Computed values

crystal; symmetry; system; functional; remark; magnetic moment per atom [μ_B/atom]; observed
V4SiTe8; #216; -; DFT-PBEsol; -; 0.3; -
AlFe2Mn; #225; same cell size and shape as MnFe2Ga; MS-B86bl; -; 0.5; unstrained AlFe2Mn (Fm-3m): saturation moment per atom = 0.395 μB (magnetization)
LaMnSbO6; P312; -3% biaxial strain in the (10-10) plane; DFT (LDA); -; 0.3; -
Ir3Fe; #166; -; BLYP; -; 0.7; -
Mn3V2Si; #166; -; WC; doubtful; 0.5; -
Sr2Mn2OTe2F2; I4/mmm; -1.5% uniaxial strain along [110]; sX-LDA; -; 0.0; -
TiCoAl2; P4/mmm; -; mBEEF; -; 0.4; -
MnCa2O3; #71; same cell size and shape as Ca2CuO3; DFT-HSE06; -; 0.6; -
Mn4STe3; R3m; -; DFT (LDA); not the ground state; 2.5; -
Cu2NdGe2; #139; -; rMS-RPBEl; -; 0.6; -
Al2PdIr2FeTi2; #115; +1% (001) biaxial strain; AM05; -; 0.1; -
Cu4Ti3; #139; -; rev-vdW-DF2; -; 0.1; -
1T-vanadium diselenide; -; +4.5% [1-100]/[11-20] shear strain; DFT (LDA); -; 0.0; -
PbFeMn2; #216; -; DFT (LDA); not the ground state; 2.2; -
Co2Gd2Si5Ge; #38; -; DFT-HSE06; -; 1.4; -
CdMn4Nb; #216; same cell size and shape as NbMn4In; DFT-PBEsol; -; 0.4; -
Ni2GeO4; Fd-3m; at 16 GPa; MS-B86bl; -; 0.6; -
GaCo3Mg2; #166; -1% (0001) biaxial strain; r2SCAN+rVV10; -; 0.7; -
CuC2N2S2; #2; -; vdW-DF-C09; -; 0.0; -
PbFe2O4 spinel; -; -; WC; not the ground state; 1.3; -
In3Fe2Mn; #65; -; DFT (LDA); -; 0.0; -
Ti5CN4; P-6m2; -; DFT-PBEsol; -; 0.0; -
BaCoIrCu; Cm; -; DFT-HSE06; -; 0.6; -
CoBi2O6; P-31m; +0.8% uniaxial strain along [0001]; HLE17; -; 0.3; -
ZrGd3O; #115; -; HSE12s; -; 0.0; -
nickel carbodiimide; #187; at a pressure of 16 GPa; LDA+U; -; 0.0; -
PtV3S3Se5; #156; -; PBEsol+SOC; -; 0.2; -
TiFeB2; Amm2; -; DFT-r2SCAN; -; 0.5; -
Sc2TiSe4; Cmmm; -; DFT-r2SCAN; -; 0.2; -
NiPt2Fe; #123; -2.25% [001] uniaxial strain, lateral dimensions fixed; rev-vdW-DF2; -; 1.2; -
CrNa2OCl5; #8; -; vdW-DF-cx; -; 0.1; -
NiFe2Ta; #123; at a pressure of 2.5 GPa; AM05; -; 0.7; -